Relaxed structures from a DFT study of Er on Pb's site in PbTiO3 (P4mm)

They can include metastable forms and reference structures, such as a clean host or a free molecule. Learned potentials proposed many of the starting structures, and made any amorphous part.

A periodic cell (ErO36Pb11Ti12, charge +1), relaxed in r2SCAN with forces of up to 0.11 eV/Å left:
60
Lattice="7.6846 -3.8423 4.4826 3.8423 7.6846 -4.4826 -3.8423 7.6846 4.4826" pbc="T T T"
Er 3.834 7.673 -4.182
O 3.832 5.814 -2.795
Ti 5.762 5.761 -2.293
O 1.623 1.619 -0.627
O 1.922 9.602 -0.555
O 1.907 5.784 -0.539
O 5.734 5.769 -0.536
Pb -0.023 3.837 0.124
Pb 7.734 3.833 0.097
Pb 3.871 3.876 0.139
Pb 0.012 7.698 0.095
Pb 3.843 7.715 0.148
Pb 7.682 7.694 0.095
Pb -0.029 11.535 0.144
Pb 3.819 11.505 0.129
O 1.851 -0.018 1.68
O 5.803 -0.029 1.695
O -0.012 1.86 1.665
O 3.823 1.886 1.683
O 7.717 1.941 1.654
O 1.895 3.827 1.693
O 5.752 3.838 1.673
O 9.662 3.84 1.677
O 7.716 5.735 1.651
O -0.027 5.788 1.736
O 3.845 5.758 1.703
O 1.933 7.704 1.717
O 5.803 7.715 1.714
O 3.86 9.653 1.743
O 1.878 11.545 1.704
O -0.025 9.583 1.762
Ti 1.913 1.915 2.145
Ti 5.782 1.905 2.098
Ti 1.896 5.78 2.135
Ti 5.786 5.777 2.112
Ti 5.827 9.67 2.088
Ti 9.603 1.909 2.187
Ti 9.606 5.768 2.17
Ti 1.904 9.609 2.181
O 6.065 -2.212 3.821
O -2.217 6.048 3.842
O 6.091 9.918 3.822
O 1.891 1.893 3.899
O 5.803 1.903 3.853
O 1.921 5.807 3.891
O 5.815 5.772 3.867
O 1.918 9.598 3.938
Pb 3.874 3.855 4.413
Pb -0.021 7.662 4.6
Pb 3.82 7.666 4.568
O 3.853 1.935 5.993
O 1.943 3.849 5.994
O 5.734 3.843 6.032
O 3.853 5.749 6.006
O 5.76 0.002 6.199
O -0.004 5.757 6.219
O 5.756 7.681 6.222
Ti 5.714 1.978 6.587
Ti 1.981 5.71 6.567
Ti 5.718 5.706 6.604

A periodic cell (ErO69Pb22Ti23, charge +1), relaxed in r2SCAN with forces of up to 0.13 eV/Å left:
115
Lattice="-11.5269 3.8423 0 0 -11.5269 4.4826 -3.8423 7.6846 8.9651" pbc="T T T"
Er -11.526 3.84 0.307
O -3.819 -1.887 1.683
O -9.624 0.026 1.684
O -5.78 0.007 1.679
O -1.852 0.005 1.679
O -7.7 1.95 1.674
O -3.814 1.901 1.676
O -11.523 1.987 1.683
O -9.669 3.842 1.669
Ti -9.612 -1.925 2.148
Ti -5.756 -1.916 2.128
Ti -5.761 1.928 2.115
Ti -1.913 -1.918 2.175
Ti -9.597 1.93 2.171
Ti -1.91 1.928 2.164
O -9.904 -6.067 3.838
O -5.736 -5.784 3.915
O -1.909 -5.751 3.908
O -9.604 -1.904 3.902
O -5.773 -1.926 3.886
O -1.915 -1.911 3.93
O -9.591 1.935 3.925
O -5.765 1.941 3.872
O -1.909 1.94 3.919
O -9.591 5.767 3.911
Pb -7.714 -7.694 4.565
Pb -3.857 -7.665 4.59
Pb -11.512 -3.864 4.565
Pb -7.661 -3.812 4.59
Pb -3.828 -3.835 4.592
Pb -11.509 0.01 4.601
Pb -7.678 0.028 4.594
Pb -3.839 0.019 4.61
Pb -3.843 3.831 4.578
Pb -11.511 3.87 4.623
Pb -7.66 3.876 4.639
O -5.742 -7.692 6.127
O -1.888 -7.706 6.135
O -7.706 -5.796 6.13
O -9.615 -3.865 6.146
O -11.509 -1.922 6.148
O -7.686 -1.936 6.136
O -11.521 -5.825 6.153
O -3.834 -5.779 6.155
O -5.775 -3.846 6.15
O -1.911 -3.838 6.173
O -3.842 -1.919 6.179
O -9.591 0.007 6.189
O -5.769 0.014 6.169
O -11.507 1.935 6.183
O -7.672 1.942 6.186
O -3.843 1.922 6.191
O -13.444 3.857 6.179
O -9.592 3.863 6.207
O -5.736 3.875 6.232
O -11.525 5.779 6.205
O -7.658 5.803 6.249
O -13.47 7.71 6.232
Ti -9.602 -5.764 6.637
Ti -5.774 -5.777 6.581
Ti -1.897 -5.768 6.591
Ti -9.602 -1.92 6.611
Ti -5.765 -1.902 6.605
Ti -1.903 -1.904 6.615
Ti -9.59 1.933 6.645
Ti -5.697 5.831 6.601
Ti -5.758 1.942 6.657
Ti -13.447 5.781 6.654
Ti -9.595 5.781 6.668
O -5.795 -5.794 8.336
O -13.411 -1.952 8.346
O -5.45 6.077 8.336
O -13.748 9.906 8.33
O -9.599 -1.931 8.371
O -5.793 -1.897 8.359
O -13.415 1.946 8.371
O -9.585 1.942 8.406
O -5.767 1.914 8.413
O -13.444 5.757 8.413
O -9.625 5.785 8.427
Pb -3.833 -3.841 8.901
Pb -11.536 -3.815 9.128
Pb -7.702 -3.835 9.07
Pb -11.496 -0.009 9.059
Pb -7.661 -0.021 9.114
Pb -3.84 0.021 9.057
Pb -11.548 3.822 9.104
Pb -7.708 3.808 9.105
Pb -3.842 3.868 9.084
Pb -11.513 7.655 9.09
Pb -7.647 7.689 9.067
O -3.839 -5.739 10.489
O -5.734 -3.842 10.49
O -3.84 -1.94 10.493
O -13.467 -0.001 10.491
O -9.614 -3.831 10.679
O -11.548 -1.891 10.716
O -7.662 -1.945 10.718
O -9.583 -0.004 10.67
O -5.737 -0.023 10.713
O -11.543 1.896 10.72
O -7.674 1.936 10.66
O -3.839 1.93 10.659
O -13.465 3.823 10.713
O -9.592 3.839 10.659
O -5.741 3.866 10.661
O -11.529 5.774 10.651
Ti -5.702 -1.982 11.072
Ti -13.503 -1.862 11.075
Ti -9.601 -1.921 11.144
Ti -13.502 1.861 11.066
Ti -9.611 1.911 11.123
Ti -5.75 1.915 11.117
O -5.46 -2.227 12.81
O -9.6 -1.923 12.897

A periodic cell (ErO36Pb11Ti12, charge +1), relaxed in HSE06:
60
Lattice="7.6846 -3.8423 4.4826 3.8423 7.6846 -4.4826 -3.8423 7.6846 4.4826" pbc="T T T"
Er 3.834 7.673 -4.183
O 3.831 5.801 -2.798
Ti 5.763 5.759 -2.29
O 1.635 1.632 -0.655
O 1.906 5.78 -0.572
O 5.736 5.764 -0.573
O 1.919 9.604 -0.59
Pb 7.721 3.833 0.132
Pb 0.009 7.699 0.123
Pb 7.685 7.69 0.126
Pb -0.016 3.846 0.164
Pb 3.865 3.87 0.171
Pb 3.842 7.708 0.169
Pb -0.025 11.527 0.182
Pb 3.82 11.51 0.157
O 1.865 -0.017 1.674
O 5.811 -0.028 1.69
O -0.013 1.873 1.664
O 3.824 1.884 1.687
O 7.714 1.942 1.66
O 1.895 3.829 1.698
O 5.745 3.836 1.669
O 9.648 3.841 1.673
O 7.712 5.736 1.656
O -0.029 5.793 1.737
O 3.844 5.757 1.692
O 1.936 7.704 1.707
O 5.803 7.715 1.706
O 3.863 9.653 1.731
O 1.883 11.542 1.702
O -0.027 9.579 1.759
Ti 5.783 1.905 2.114
Ti 1.896 5.784 2.144
Ti 5.783 5.777 2.119
Ti 5.827 9.669 2.088
Ti 1.912 1.916 2.153
Ti 9.603 1.91 2.194
Ti 9.604 5.772 2.174
Ti 1.905 9.606 2.184
O 6.052 -2.198 3.792
O 5.801 1.906 3.827
O 5.807 5.77 3.834
O -2.206 6.035 3.813
O 6.073 9.901 3.788
O 1.896 1.897 3.869
O 1.925 5.805 3.86
O 1.918 9.594 3.902
Pb 3.869 3.855 4.436
Pb -0.011 7.666 4.638
Pb 3.83 7.672 4.602
O 3.853 1.934 5.992
O 5.73 3.845 6.031
O 1.943 3.851 5.996
O 3.854 5.75 6.006
O 5.758 0.006 6.199
O 0.001 5.756 6.219
O 5.759 7.679 6.225
Ti 5.714 1.981 6.594
Ti 1.984 5.711 6.574
Ti 5.718 5.708 6.612

A periodic cell (ErO36Pb11Ti12, net moment 1 μB), relaxed in HSE06:
60
Lattice="7.6846 -3.8423 4.4826 3.8423 7.6846 -4.4826 -3.8423 7.6846 4.4826" pbc="T T T"
Er 3.831 7.677 -4.169
O 3.778 5.807 -2.806
Ti 5.753 5.764 -2.204
O 1.612 1.636 -0.667
O 1.909 5.783 -0.575
O 1.917 9.597 -0.586
O 5.733 5.77 -0.417
Pb 7.71 3.853 0.121
Pb 0.01 7.703 0.121
Pb 7.667 7.676 0.124
Pb -0.013 3.844 0.161
Pb 3.891 3.892 0.166
Pb 3.856 7.69 0.173
Pb -0.017 11.539 0.197
Pb 3.811 11.519 0.187
O 7.717 1.948 1.636
O 1.861 0.044 1.663
O 5.831 -0.018 1.68
O -0.022 1.889 1.664
O 3.841 1.899 1.688
O 1.893 3.839 1.678
O 5.76 3.834 1.672
O 9.645 3.86 1.674
O 7.723 5.746 1.654
O -0.038 5.792 1.731
O 3.836 5.757 1.703
O 1.93 7.692 1.691
O 5.809 7.719 1.708
O 3.879 9.637 1.738
O 1.884 11.477 1.696
O -0.043 9.562 1.753
Ti 1.916 1.908 2.147
Ti 5.793 1.905 2.104
Ti 1.891 5.783 2.136
Ti 5.788 5.779 2.085
Ti 5.832 9.67 2.086
Ti 9.605 1.917 2.182
Ti 9.606 5.778 2.179
Ti 1.906 9.614 2.178
O 6.055 -2.204 3.79
O 5.814 1.902 3.82
O 5.81 5.765 3.808
O -2.213 6.04 3.817
O 6.074 9.914 3.787
O 1.902 1.883 3.869
O 1.926 5.802 3.853
O 1.919 9.601 3.902
Pb 3.873 3.851 4.427
Pb 3.834 7.673 4.59
Pb -0.025 7.658 4.66
O 3.857 1.923 5.985
O 1.967 3.836 5.983
O 5.72 3.835 6.021
O 3.858 5.745 5.974
O 5.76 0.012 6.2
O 0.073 5.751 6.212
O 5.743 7.669 6.221
Ti 5.706 1.977 6.594
Ti 1.975 5.708 6.562
Ti 5.707 5.704 6.599

A periodic cell (ErO36Pb11Ti12, charge +1), relaxed in DD-RSH-CAM with forces of up to 0.11 eV/Å left:
60
Lattice="7.6846 -3.8423 4.4826 3.8423 7.6846 -4.4826 -3.8423 7.6846 4.4826" pbc="T T T"
Er 3.835 7.672 -4.196
O 3.831 5.796 -2.803
Ti 5.762 5.758 -2.293
O 1.638 1.634 -0.669
O 1.908 5.78 -0.588
O 5.734 5.763 -0.588
O 1.921 9.602 -0.608
Pb 0.01 7.7 0.136
Pb 7.682 7.693 0.144
Pb -0.014 3.85 0.18
Pb 7.718 3.833 0.151
Pb 3.867 3.873 0.187
Pb 3.84 7.708 0.179
Pb -0.023 11.524 0.199
Pb 3.822 11.506 0.174
O 1.868 -0.017 1.671
O 5.811 -0.028 1.689
O -0.012 1.877 1.66
O 3.824 1.886 1.689
O 7.712 1.942 1.667
O 1.897 3.83 1.702
O 5.745 3.837 1.67
O 9.645 3.841 1.668
O 7.711 5.738 1.663
O -0.027 5.795 1.735
O 3.845 5.759 1.69
O 1.937 7.704 1.708
O 5.803 7.715 1.703
O 3.863 9.652 1.727
O 1.885 11.54 1.708
O -0.026 9.578 1.756
Ti 5.781 1.905 2.115
Ti 1.897 5.784 2.145
Ti 5.782 5.777 2.119
Ti 5.826 9.668 2.087
Ti 1.911 1.915 2.151
Ti 9.603 1.91 2.189
Ti 9.605 5.771 2.169
Ti 1.904 9.605 2.185
O 6.049 -2.196 3.778
O 5.796 1.908 3.816
O 1.929 5.804 3.85
O 5.802 5.767 3.823
O -2.203 6.034 3.798
O 6.07 9.899 3.773
O 1.898 1.899 3.856
O 1.918 9.593 3.89
Pb 3.868 3.855 4.45
Pb 3.826 7.669 4.621
Pb -0.01 7.667 4.656
O 3.853 1.936 6
O 5.73 3.846 6.035
O 1.944 3.85 6.003
O 3.853 5.749 6.013
O 5.758 0.008 6.198
O 0 5.754 6.218
O 5.759 7.678 6.226
Ti 5.716 1.981 6.591
Ti 1.981 5.711 6.572
Ti 5.719 5.708 6.609

A periodic cell (ErO36Pb11Ti12, net moment 1 μB), relaxed in DD-RSH-CAM with forces of up to 0.23 eV/Å left:
60
Lattice="7.6846 -3.8423 4.4826 3.8423 7.6846 -4.4826 -3.8423 7.6846 4.4826" pbc="T T T"
Er 3.83 7.68 -4.171
O 3.771 5.807 -2.817
Ti 5.751 5.765 -2.188
O 1.61 1.635 -0.687
O 1.913 5.785 -0.593
O 1.921 9.592 -0.603
O 5.731 5.769 -0.399
Pb 7.711 3.852 0.143
Pb 0.012 7.706 0.133
Pb 7.662 7.679 0.145
Pb -0.012 3.843 0.176
Pb 3.897 3.896 0.183
Pb 3.857 7.691 0.188
Pb -0.015 11.54 0.214
Pb 3.812 11.514 0.209
O 7.715 1.947 1.644
O 5.831 -0.02 1.682
O 1.862 0.053 1.654
O -0.021 1.893 1.663
O 3.841 1.9 1.692
O 1.893 3.839 1.681
O 5.761 3.83 1.671
O 9.642 3.861 1.671
O 7.724 5.749 1.657
O -0.037 5.792 1.728
O 3.833 5.758 1.699
O 1.929 7.693 1.693
O 5.81 7.723 1.705
O -0.042 9.563 1.748
O 3.879 9.637 1.737
O 1.884 11.466 1.692
Ti 1.916 1.909 2.145
Ti 5.791 1.904 2.106
Ti 1.892 5.783 2.135
Ti 5.786 5.779 2.07
Ti 5.833 9.671 2.085
Ti 9.604 1.917 2.177
Ti 9.607 5.778 2.175
Ti 1.906 9.61 2.178
O 6.057 -2.207 3.774
O 5.81 1.905 3.81
O 1.934 5.802 3.84
O 5.8 5.76 3.783
O -2.215 6.044 3.802
O 6.073 9.916 3.772
O 1.906 1.882 3.855
O 1.921 9.6 3.889
Pb 3.872 3.851 4.441
Pb 3.827 7.671 4.608
Pb -0.027 7.657 4.681
O 3.858 1.926 5.992
O 1.969 3.836 5.989
O 5.721 3.835 6.021
O 3.858 5.744 5.977
O 5.76 0.014 6.2
O 0.081 5.749 6.204
O 5.742 7.669 6.219
Ti 5.707 1.979 6.592
Ti 1.978 5.705 6.559
Ti 5.707 5.703 6.593
